GeSi5 (I-4m2) (at 3 GPa) was studied in r2SCAN, where its volume per atom equals 20 Å³ per atom.
Within PBEsol, BGaAlP3 (P3m1) is found to have a volume per atom of 17 Å³ per atom.
Within SCAN+rVV10, cubic TiPtSi (#216) (under 6 GPa) is found to have a volume per atom of 16 Å³ per atom.
tetragonal Li2AgAsS4 (#121) was studied in optB88-vdW, where its volume per atom equals 21 Å³ per atom.
CuAuSn2Sb2 (P-4m2) was studied in r2SCAN, where its volume per atom equals 25 Å³ per atom.
Within LDA, GaP (P42/mnm) is found to have a volume per atom of 21 Å³ per atom. Experimentally, GaP (F-43m) has a volume of 20.24 Å³/atom (diffraction).
Within LDA, rhombohedral MgTiN2 (#166) (under 3 GPa) is found to have a volume per atom of 9 Å³ per atom.
monoclinic Zr2Au (#12) was studied in HSE06, where its volume per atom equals 21 Å³ per atom. Measurements on Zr2Au (I4/mmm) find a volume of 20.52 Å³/atom (diffraction).
Within LDA, rhombohedral Mg5ZnS3Se3 (#146) is found to have a volume per atom of 23 Å³ per atom.
Within HSE06, In4PSb3 (R3m) (-4.5% biaxial strain in the (0001) plane) is found to have a volume per atom of 31 Å³ per atom.
Within r2SCAN+rVV10, Ti2N2O (C2/m) is found to have a volume per atom of 11 Å³ per atom.
tetragonal HfNiSi (#129) was studied in HSE06, where its volume per atom equals 15 Å³ per atom.
Within SevenNet-0+D3(BJ) (machine-learned potential), orthorhombic manganese monotelluride (#36) (biaxially strained by -1.2% in the (100) plane) is found to have a volume per atom of 31 Å³ per atom. Experimentally, unstrained MnTe (P63/mmc) has a volume of 24.89 Å³/atom (diffraction).
InGa3As3Sb (P3m1) was studied in PBEsol, where its volume per atom equals 26 Å³ per atom.
orthorhombic Cs4CdHgBr2 (#38) was studied in HSEsol, where its volume per atom equals 51 Å³ per atom.
Within HSE12s, Ge3C (P-3m1) is found to have a volume per atom of 17 Å³ per atom.
Within PET-OMat-S (machine-learned potential), orthorhombic MoRu7 (#35) is found to have a volume per atom of 14 Å³ per atom.
Within SG4, monoclinic Ge4Si3C (#6) (biaxially strained by -2.4% in the (100) plane) is found to have a volume per atom of 18 Å³ per atom.
Bi4Se2S (R-3m) (at 4.5 GPa) was studied in BEEF-vdW, where its volume per atom equals 29 Å³ per atom.
BaMgAg2V2O8 (P-3) (+2.25% uniaxial strain along [1-100]) was studied in HSE06, where its volume per atom equals 14 Å³ per atom.
Within r2SCAN, Zn2PSe4 (I-42m) (remark: doubtful) is found to have a volume per atom of 24 Å³ per atom.
rhombohedral Sn2GeSi2 (#166) (biaxially strained by -0.8% in the (0001) plane) was studied in r2SCAN, where its volume per atom equals 26 Å³ per atom.
orthorhombic ZrZn (#62) was studied in PET-OMat-S (machine-learned potential), where its volume per atom equals 19 Å³ per atom. Experiment gives ZrZn (Pm-3m) a volume of 18.56 Å³/atom (diffraction).
Within SOGGA, tetragonal Rb2PdF5 (#123) (under 7.5 GPa) is found to have a volume per atom of 15 Å³ per atom.
Within HSE06, cubic In4Ni4BiSb3 (#215) is found to have a volume per atom of 20 Å³ per atom.
rhombohedral B5Bi2As2Sb (#160) was studied in revTPSS, where its volume per atom equals 17 Å³ per atom.
Within PET-OMat-S (machine-learned potential), tetragonal CsRb2KH4 (#123) (biaxially strained by -3% in the (001) plane) is found to have a volume per atom of 27 Å³ per atom.
Within r2SCAN, orthorhombic In2Al2GaSb4As (#44) is found to have a volume per atom of 30 Å³ per atom.
Within HSEsol, cubic Li3Tl (#225) (under 3 GPa) is found to have a volume per atom of 16 Å³ per atom. Experiment gives Li3Tl (Fm-3m) at ambient pressure a volume of 18.55 Å³/atom (diffraction).
Within HSE06, Mg2Zr3TiO10 (Cm) is found to have a volume per atom of 13 Å³ per atom.
rhombohedral NaRhTe2 (#166) was studied in PET-MAD-S 1.6 (machine-learned potential), where its volume per atom equals 25 Å³ per atom.
Within LAK, PdIn (R-3m) is found to have a volume per atom of 19 Å³ per atom.